Computed values

1. Cd1 Cu1 O6 Se2 in P2₁/c, #14: PBE0 volume 14.8 Å³ per atom [measured: volume 14.13 Å³/atom (293 K, diffraction)]
2. LiOH in P4/nmm: revPBE+D3 lattice constant a 3.540 Å, lattice constant c 3.863 Å [measured: a = 3.546, c = 4.334 Å (red PbO type)]
3. B1 In2 O12 P3 in P6₃/m, #176, geometry optimized with r2SCAN: HSE06 with spin-orbit coupling calculated least direct gap 6.05 eV
4. C15 YIr₂: r²SCAN+D3 formation energy -0.87 eV per atom [measured: formation enthalpy -178 kJ/mol, or -0.616 eV per atom (give or take 0.029, by direct-synthesis calorimetry)]
5. α-Bi₂O₃ in P2₁/c, #14, geometry optimized with r2SCAN: G0W0 from r²SCAN, plus r²SCAN's shift by spin-orbit coupling calculated band gap 3.27 eV [measured: band gap 2.8 eV (α, monoclinic)]
6. skutterudite CoAs₃ in Im3̄, #204: revPBE+D3 lattice constant a 8.122 Å [measured: a = 8.206 Å (skutterudite, 298 K)]
7. Al2 Li3 in R3̄m, #166: r²SCAN formation energy -0.19 eV per atom
8. Dy4 Ga1 S9 Sb1 in Aea2, #41: rev-vdW-DF2 formation energy -1.66 eV per atom